Computed values

Formula	Symmetry	System	observed	Functional	V/N [Å³ per atom]
Cd2Si2P3I3	Cm	at p = 4 GPa	-	rev-vdW-DF2	22.3
R-phase BiFeO3	-	under biaxial strain of +3.6% in the (0001) plane	unstrained BiFeO3 (R3c): volume = 12.48 Å³/atom (diffraction)	PBEsol	12.6
TiRuNi2Si8	P2/m	-	-	r2SCAN	14.2
ordered Ge0.5Si0.5O2	F-43m	-	-	r2SCAN	18.7
RuCoGeSi	Pmn21	-	-	PBEsol	13.0
ordered W0.125Mo0.875N	P-6m2	uniaxial [1-100] strain of -3%	-	PBEsol	9.7
wurtzite HgSe	P63mc	-	HgSe (F-43m): volume = 28.15 Å³/atom (diffraction)	Stillinger-Weber (force field)	28.1
TiMoCo	Ima2	-	-	LDA	13.4
Mo3ReS4Te4	Pm	at p = 0.5 GPa	-	r²SCAN+D3(BJ)	21.1
Fe6CuSn4	R-3m	at p = 10 GPa	-	PBEsol	14.0
ScNbO4	Cmmm	uniaxial [010] strain of -1.5%	-	PBE	12.0
Ga4N3As	P3m1	-	-	GFN1-xTB (tight binding)	15.7
Pb2MgSe2Te	P-3m1	-	-	PBEsol	27.3
hcp Li	P63/mmc	-	volume = 21.34 Å³/atom (78 K, diffraction)	PBEsol	20.2
CPb3	P-4m2	+2% biaxial strain in the (001) plane	-	PBEsol	27.5
GeSi3O8	C2	+0.8% biaxial strain in the (001) plane	-	rigid-ion Morse (force field)	14.8
ordered Sn0.5Ge0.5O2	P-3m1	under biaxial strain of -1% in the (0001) plane	-	LDA	11.8
NbCoPb	F-43m	under biaxial strain of +4.5% in the (110) plane	-	PBE	19.3
Fe2PtCo	I4/mmm	-	-	PBEsol	12.1
Mo4InSe8	F-43m	+3% uniaxial strain along [110]	-	PET-OMat-S (machine-learned potential)	22.0
ordered HgSe0.25Te0.75	R3m	-	-	MACE-MPA-0 (machine-learned potential)	35.6
L12 ScAl3	-	-	-	PET-OMat-S (machine-learned potential)	17.3
CaZrAg2Pb2	P-62m	at p = 6 GPa	-	PET-MAD-S 1.6 (machine-learned potential)	22.0
chalcopyrite CuGaTe2	-	under biaxial strain of -0.8% in the (001) plane	-	PBE	28.0